DFT results

rev-vdW-DF2 predicts that SnTa2Te4 in Imm2, no. 44 (remark: doubtful: it includes the strain energy of another functional's geometry) has an E_f of -0.21 eV/atom.

WC predicts that A15 triniobium germanide in Pm-3n, no. 223 has a D(E) averaged from about 0.2 eV below to about 0.2 eV above E_F of 1.423 states/eV per atom.

SCAN+rVV10 predicts that C20H8S2 in P2_1/c, no. 14 (pressure: 4.5 GPa) has an effective mass of electrons of 2.58 m_e.

HSE06 predicts that Sn4Rh5CoY4 in Pm, no. 6 (with the lattice vectors of Sc4CoRh5Sn4) has a calculated band gap of 0.00 eV.

HSE06 predicts that SrZnO2 (strontium zincate) in R-3m, no. 166 (ε_biax = +2% in the (10-10) plane) has a cell volume per atom of 19.4 Å³/atom. Measurements on unstrained SrZnO2 (Pnma) find a volume of 13.90 Å³/atom (diffraction).

vdW-DF2 predicts that In3P2Sb in I4/mmm, no. 139 (pressure: 3 GPa) has a D(E) averaged from about 0.2 eV below to about 0.2 eV above E_F of 0.656 states/eV per atom.

PBEsol predicts that Ti2Ca2As2OCl2 in I4/mmm, no. 139 (ε_biax = -0.75% in the (001) plane) has a strain perpendicular to the (001) plane of 0.532 %.

r2SCAN+rVV10 gives Co3RuNi4Si4 in Cm (remark: doubtful: it includes the strain energy of another functional's geometry) an energy relative to the Pm ordering of 2.092 meV atom⁻¹.

HSE06 predicts that beta-lithium orthophosphate in Pmn2_1, no. 31 (uniaxially strained by -2% along [100]) has a calculated smallest direct gap of 7.954 eV. As measured, unstrained Li3PO4 (Pnma) has an optical gap of 8.37 eV (single crystal, 78 K, optical absorption edge at K = 100 cm-1).

TASK gives a two-dimensional (2D) nanosheet of Mo2S2SeTe (remark: doubtful) an ionisation energy of 5.78 eV.

HSE06 predicts that Fe3MnTe4 in P-42m, no. 111 (remark: doubtful) has a cell volume per atom of 29.9 Å³/atom.

SevenNet-l3i5 (machine-learned potential) predicts that cubic double perovskite strontium aluminum niobate has a cell volume per atom of 12.2 Å³/atom.

HISS predicts that C6H4F8N2O6 in P-1 (at 1 GPa) (remark: doubtful) has an effective mass of electrons of 6.55 m_e.

HSEsol gives In5Al3P4Sb4 in R3m (+1.6% biaxial strain in the (0001) plane) a cell volume per atom of 28.0 Å³/atom.

LDA gives C2H12Ga2N2 in P2_1/c, no. 14 (+1.5% [001]/[010] shear strain) a calculated smallest direct gap of 4.598 eV.

PBEsol gives K2NiF4-type calcium orthosilicate a cell volume per atom of 10.6 Å³/atom. As measured, Ca2SiO4 (P21/c) has a volume of 14.02 Å³/atom (298 K, diffraction).